{"formula": "BeAl2SiN4", "sg": "No. 7", "xc": "DD-r2SCANH", "theoretical VBM–CBM gap [eV]": 7.5}
{"formula": "KCa4Hg2TlC16", "sg": "C2/m", "xc": "r2SCAN+rVV10", "theoretical VBM–CBM gap [eV]": 0.0}
{"formula": "PdAs2", "sg": "Pa-3", "xc": "r²SCAN", "magnetization M [μB/atom]": 0.0}
{"formula": "Zr3Ru2Pb2", "sg": "I4/mmm", "xc": "GGA-PBEsol", "cell volume per atom [Å³ per atom]": 21}
{"formula": "Ag4SnGe3P4H12I8Br4", "sg": "No. 1", "xc": "HSE", "ΔE vs. competing phases [meV per atom]": -3}
{"formula": "Cs2SnF4(0 1 0)", "sg": "No. 62", "xc": "DD-RSH-CAM, as a correction to r2SCAN", "DD-RSH-CAM ionization potential [eV]": 5.94, "EA (DD-RSH-CAM) [eV]": 1.21}
{"formula": "MgGa2S4", "sg": "R-3m", "xc": "HSE06+D3", "theoretical smallest direct band-gap energy E_g,dir [eV]": 2.41, "theoretical E_g^SOC [eV]": 2.37, "density ρ [g/cm3]": 3.47, "ΔE vs. competing phases [meV per atom]": 8}
{"formula": "Y4C3", "sg": "I-43d", "xc": "r²SCAN", "density ρ [g/cm3]": 5.32, "ΔE vs. competing phases [meV per atom]": 52, "energy of cohesion [eV atom⁻¹]": 6.01}
{"formula": "AlSi4C4N", "sg": "No. 31", "xc": "r²SCAN", "magnetization M [μB/atom]": 0.0}
{"formula": "MgZn3Se4(1 1 0)", "sg": "No. 215", "xc": "r²SCAN", "surface energy [J/m2]": 0.5}
{"formula": "LiCa2CeSeS3", "sg": "No. 62", "xc": "r²SCAN", "remark": "the magnetic order is undecided", "energetic preference for ferromagnetism over the lowest-lying alternative ordering [meV per magnetic atom]": 0.0}
{"formula": "CaSc4Al6O16", "sg": "No. 12", "xc": "r²SCAN", "magnetization M [μB/atom]": 0.0}
{"formula": "W6MoSe6S8", "sg": "R3", "xc": "r2SCAN+rVV10", "formation energy [eV atom⁻¹]": -0.8}
{"formula": "MgZn4O5", "sg": "No. 84", "xc": "HSE", "theoretical VBM–CBM gap [eV]": 3.0, "lab value": "Zn0.8Mg0.2O (alloy, wurtzite, P63mc): optical gap = 3.75 eV (film, 300 K, nominal composition, Mg fraction 0.1725 by EDX, Tauc plot of absorption)"}
{"formula": "CuTaO3", "sg": "No. 12", "xc": "HSE", "theoretical VBM–CBM gap [eV]": 3.0, "lab value": "CuTaO3 (R-3c): band gap = 2.23 eV (powder, diffuse reflectance)"}
{"formula": "Ba2PtTiO6", "sg": "Fm-3m", "xc": "r2SCAN+rVV10", "magnetization M [μB/atom]": 0.0}
{"formula": "HfVGe", "sg": "No. 139", "xc": "r²SCAN", "site magnetic moment (max.) [μB]": 1.12, "magnetic polarization J [T]": 0.00, "Fermi-level spin polarization magnitude [%]": 0.00, "energetic preference for ferromagnetism over the lowest-lying alternative ordering [meV per magnetic atom]": -32}
{"formula": "BaNd2Ir2H12Te", "sg": "No. 164", "xc": "r²SCAN", "density ρ [g/cm3]": 6.81, "ΔE vs. competing phases [meV per atom]": -10}
{"formula": "Al2SbAs", "sg": "No. 115", "xc": "G₀W₀@r2SCAN (with r2SCAN's spin-orbit coupling added)", "theoretical G0W0+SOC direct band gap [eV]": 1.45, "smallest vertical gap minus band gap by single-shot GW including spin-orbit effects [eV]": 0.00}
{"formula": "NiCoTe2", "sg": "No. 164", "xc": "r²SCAN", "site magnetic moment (max.) [μB]": 1.45, "magnetic polarization J [T]": 0.00, "Fermi-level spin polarization magnitude [%]": 0.00}
{"formula": "LuWO4", "sg": "No. 13", "xc": "r2SCAN+U+rVV10", "shear modulus μ [GPa]": 78, "Young's modulus of elasticity [GPa]": 204}
{"formula": "MoB4", "sg": "R-3m", "case": "(01-12) surface", "xc": "LDA", "surface energy [J/m2]": 3.2}
{"formula": "Bi3Ir3O11", "sg": "Pn-3", "xc": "r²SCAN", "compression modulus [GPa]": 153}
{"formula": "CoCu10Si", "sg": "I4/mmm", "xc": "r²SCAN", "magnetization M [μB/atom]": 0.0}
{"formula": "Be2PI", "sg": "I-42d", "xc": "HSE", "theoretical smallest direct band-gap energy E_g,dir [eV]": 2.52}
{"formula": "Cs6Pb5InBr18", "sg": "No. 1", "xc": "r²SCAN", "ε_∞ (r2SCAN)": 3.90}
{"formula": "Cs2PdAu2(0 1 0)", "sg": "No. 64", "case": "slab: large", "xc": "r2SCAN+rVV10", "E_ads(H) with this run's functional [eV]": 0.03, "E_ads of CO (this calculation's functional) [eV]": -1.05, "adsorption energy of H relative to that of CO with the functional used in the trial [eV]": 1.08}
{"formula": "Li12CuZn16Sb4S32", "sg": "P2", "case": "no spin", "xc": "r²SCAN", "formation energy [eV atom⁻¹]": -0.9}
{"formula": "La2YO3TeI", "sg": "No. 129", "xc": "G₀W₀@r2SCAN (with r2SCAN's spin-orbit coupling added)", "theoretical G0W0+SOC direct band gap [eV]": 3.65, "smallest vertical gap minus band gap by single-shot GW including spin-orbit effects [eV]": 0.31}
{"formula": "Mg3Zn15Ge2F40", "sg": "No. 1", "xc": "r²SCAN", "cell volume per atom [Å³ per atom]": 12}
{"formula": "CrTi4TaO12", "sg": "Cmmm", "xc": "HSE", "magnetization M [μB/atom]": 0.0}
{"formula": "AlSi3C3N", "sg": "No. 156", "xc": "HSE", "magnetization M [μB/atom]": 0.0}